Computed values

Q: What does rev-vdW-DF2 give for orthorhombic Pt5Zn3 [Pbam, orthorhombic] (remark: doubtful: it includes the strain energy of another functional's geometry)?
A: The heat of formation is -0.42 eV atom⁻¹.

Task: estimate the PET-MAD-S 1.6+D3(BJ) (machine-learned potential) result for C3H12GaN [R3m] (at 2 GPa).
Answer: mean atomic volume 8.1 Å³/atom
As measured, C3H12GaN (R3m) at ambient pressure has a volume of 9.78 Å³/atom (150 K, diffraction).

Task: estimate the PBEsol result for monoclinic ordered PbAgBiSe1.5S1.5 [Pm, monoclinic].
Answer: heat of formation -0.32 eV atom⁻¹

Q: What does PBEsol give for YMnC [P42/mmc] (remark: not the ground state)?
A: The mean atomic volume is 15.5 Å³/atom.

Q: What does SOGGA11 give for hexagonal Au6GaZn [P-6m2, hexagonal]?
A: The heat of formation is -0.10 eV atom⁻¹.

Task: estimate the WC result for trigonal BaF6InV [P3m1, trigonal] (uud spin arrangement).
Answer: magnetization M 0.07 μB per atom

Q: What does r²SCAN give for tetragonal BaFeMnP2 [I-4m2, tetragonal] (remark: doubtful)?
A: The heat of formation is -0.87 eV atom⁻¹.

Q: What does PBEsol give for anti-CdI2-type CTa2 ([1-100]–[0001] shear strain: +3.38%)?
A: The calculated band gap is 0.00 eV.
In experiments on unstrained CTa2 (P-3m1), the band gap is 0 eV (a metal, no gap).